Simulation summary

orthorhombic Zn3TeS2 [No. 24] (+1% biaxial strain in the (001) plane) was studied in Stillinger-Weber (force field), where its energy relative to the unstrained cell equals 1.440 meV/atom and its mean in-plane stress, positive in tension equals 1.036 GPa. Within evGW0@r2SCAN, Sn2Pb3GeTe6 [P1] is found to have a calculated band gap of 0.49 eV. Within r2SCAN, Y2O2Te [I4/mmm] (at 5 GPa) (remark: doubtful) is found to have a lattice thermal conductivity along the c axis at 300 K of 4.932 W/(m K). Within PET-OMat-S (machine-learned potential), monoclinic MgCu2GeTe3Se [No. 8] (remark: without LO-TO splitting) is found to have a highest zone-center phonon frequency of 264 cm-1. Within vdW-DF, cubic magnesium iron hexahydride [No. 225] (at 20 GPa) (remark: doubtful) is found to have a hole mass (harmonic mean over directions) of 7.135 m_e. Within PBEsol, NbV3C4 [Pmmm] is found to have a bulk modulus of 320 GPa. monoclinic MgHfF6 [No. 12] was studied in r2SCAN (remark: doubtful: the cell's symmetry or starting geometry may have kept it from a lower structure), where its volume equals 15.7 Å³/atom. cubic RuPdSi [No. 216] was studied in LDA+SOC, where its density of states within about 0.2 eV of the Fermi level equals 0.680 states/eV per atom. orthorhombic ZrBiSe [No. 71] was studied in MS-PBEl, where its volume equals 24.9 Å³/atom. Within HSE06, Ba2TaSnO6 [P4/mmm] (-1.5% uniaxial strain along [110]) is found to have a volume of 14.4 Å³/atom. Within r2SCAN+SOC, tetragonal RbAgC2 [No. 123] is found to have a volume of 26.8 Å³/atom. Within PBEsol, orthorhombic IrAsS [No. 29] is found to have a static dielectric constant of 19.2. cubic Be5Pt [No. 216] (-3.6% biaxial strain in the (001) plane, other dimensions held) was studied in HSE12, where its calculated band gap equals 0.46 eV. tetragonal CeFeGe3 [No. 107] was studied in r2SCAN, where its lattice constant a equals 4.261 Å, its lattice constant c equals 9.888 Å, its density equals 7.654 g/cm³, its mean distance to the nearest neighbour equals 2.432 Å, its shortest distance from Fe to its first shell of neighbours equals 2.240 Å and its longest distance from Fe to its first shell of neighbours equals 2.311 Å. In experiments on it, a = 4.337 Å (BaNiSn3 type). tetragonal Ca4ZnIn [No. 123] was studied in PET-MAD-S 1.6 (machine-learned potential), where its volume equals 31.8 Å³/atom. Within DD-RSH-CAM, r-boron nitride is found to have a calculated band gap of 6.45 eV. In experiments on BN (R3m), the optical gap is 5.95 eV (3-layer polytype, 8 K, micro-photoluminescence). rhombohedral NaRhSSe [No. 160] was studied in N12, where its lowest optical phonon at the zone centre (negative if imaginary) equals 105.4 cm⁻¹. Within SevenNet-0 (machine-learned potential), Hf2CN4 [P-3m1] is found to have an elastic constant C44 of 12.66 GPa, a Poisson's ratio (Hill average) of 0.406, a longitudinal speed of sound in a polycrystal of 4.968 km/s, a transverse speed of sound in a polycrystal of 1.974 km/s and an elastic Debye temperature of 288.7 K. trigonal V3ZrS5Te3 [No. 156] was studied in PBEsol+DMFT, where its largest lasting moment of a d shell in the paramagnet equals 1.233 μB, its largest instantaneous moment of a d shell equals 2.112 μB and its mass enhancement of the quasiparticles equals 2.115. Ga3P2As [C222] was studied in PBEsol, where its calculated smallest direct gap equals 1.259 eV. monoclinic TiTaAl6 [No. 12] was studied in MS-B86bl, where its calculated band gap equals 0.00 eV. tetragonal Ba4PBiO [No. 107] was studied in PBEsol (remark: without LO-TO splitting), where its highest zone-center phonon frequency equals 290 cm-1. Within r2SCAN, orthorhombic La6Cu3Ni [No. 38] (+1% uniaxial strain along [010], other dimensions held) is found to have a mean distance to the nearest neighbour of 3.068 Å, a shortest distance from Ni to its first shell of neighbours of 3.013 Å and a longest distance from Ni to its first shell of neighbours of 3.177 Å. Within PBEsol, CsPbBr2Cl [Cmc21] is found to have a bulk modulus of 17 GPa. Within TASK, rhombohedral ZnB2SiO6 [No. 148] (remark: doubtful) is found to have a hole mass (harmonic mean over directions) of 2.789 m_e. Within vdW-DF2, Cs2AuF [R-3m] is found to have a formation energy of -1.85 eV/atom. cubic LiTeF6 [No. 225] (on the lattice of AgTeF6) was studied in r2SCAN+D3(BJ), where its calculated band gap equals 0.00 eV. cubic IrRuCuAl [No. 216] was studied in MACE-MPA-0 (machine-learned potential), where its formation energy equals -0.25 eV/atom. Within optB88-vdW, rhombohedral ordered InAs0.8Sb0.2 [No. 160] is found to have a volume of 30.8 Å³/atom. Within MACE-MPA-0 (machine-learned potential), antiperovskite ZnCo3N (remark: doubtful: the cell and its end members may not have kept one structure) is found to have an energy of mixing from Co4N and Zn4N in the Pm-3m structure of -225.9 meV/atom. triclinic Ag2InScSe3S [No. 1] was studied in r2SCAN+SOC, where its calculated band gap equals 1.62 eV. Within PET-MAD-S 1.6 (machine-learned potential), orthorhombic CuPSe [No. 62] is found to have a formation energy of -0.20 eV/atom.